DFT results

Calculations on FeCo2Te4 [C2/m] with PET-OMat-S (machine-learned potential) yield a volume of 19.8 Å³/atom. Calculations on orthorhombic CsTlCu2Br4 [#23] (using the CsTlCu2Cl4 cell parameters) with DFT-r2SCAN yield a hole mass (harmonic mean over directions) of 2.202 m_e. With DFT-r2SCAN, we obtain for triclinic Fe3As2O8 [#2] a volume of 12.5 Å³/atom. Calculations on tetragonal Hg2SnSiP4 [#82] with PET-OMAD-S+D3(BJ) (machine-learned potential) yield a formation energy of -0.02 eV/atom. Calculations on monoclinic C12H12S4 [#14] (0.5 GPa) with rVV10 (remark: without LO-TO splitting) yield a highest zone-center phonon frequency of 3029 cm-1. With DFT-r2SCAN, we obtain for In3Al4As4Bi3 [R3m] (at 4 GPa) a change in volume of -6.337 %. Calculations on tetragonal Cr2Rh3 [#139] (shear strain of +6.75% between the [110] and [001] directions) with PBEsol+DMFT yield a largest lasting moment of a d shell in the paramagnet of 0.628 μB, a largest instantaneous moment of a d shell of 2.205 μB and a mass enhancement of the quasiparticles of 1.481. With DFT-PBEsol, we obtain for orthorhombic VPd2Cu [#69] (remark: doubtful: it relaxed to a cell whose proportions differ from the given one's by over 8%) a formation energy of -0.22 eV/atom. Calculations on cubic MoNi7 [#225] with DFT (LDA) yield a net magnetic moment of 0.00 μB/atom. With DFT-r2SCAN, we obtain for HfTi3Si2C6 [P3m1] a lattice constant a of 3.287 Å, a lattice constant c of 16.19 Å, a density of 4.934 g/cm³ and a mean distance to the nearest neighbour of 1.973 Å. Calculations on orthorhombic WIr5 [#38] with DFT-r2SCAN yield a density of states within about 0.2 eV of the Fermi level of 0.765 states/eV per atom. With DFT-r2SCAN, we obtain for monoclinic Ga3B3P2Sb4 [#8] a volume of 20.2 Å³/atom. With optPBE-vdW, we obtain for Sn8GePb7 [P-4] (-2.4% biaxial strain in the (110) plane) a density of states within about 0.4 eV of the Fermi level of 0.207 states/eV per atom. Calculations on monoclinic C6H4S4 [#14] (6 GPa) with r²SCAN+D3(BJ) yield a calculated band gap of 0.88 eV. With DFT-HSE06, we obtain for rhombohedral CuCr2IO6 [#146] a largest spin moment on one atom of 2.590 μB. With DFT-PBEsol, we obtain for cubic BaCrF6 [#225] (120° spin spiral) a volume of 21.1 Å³/atom. In the lab, BaCrF6 (R-3m) shows a volume of 13.83 Å³/atom (diffraction).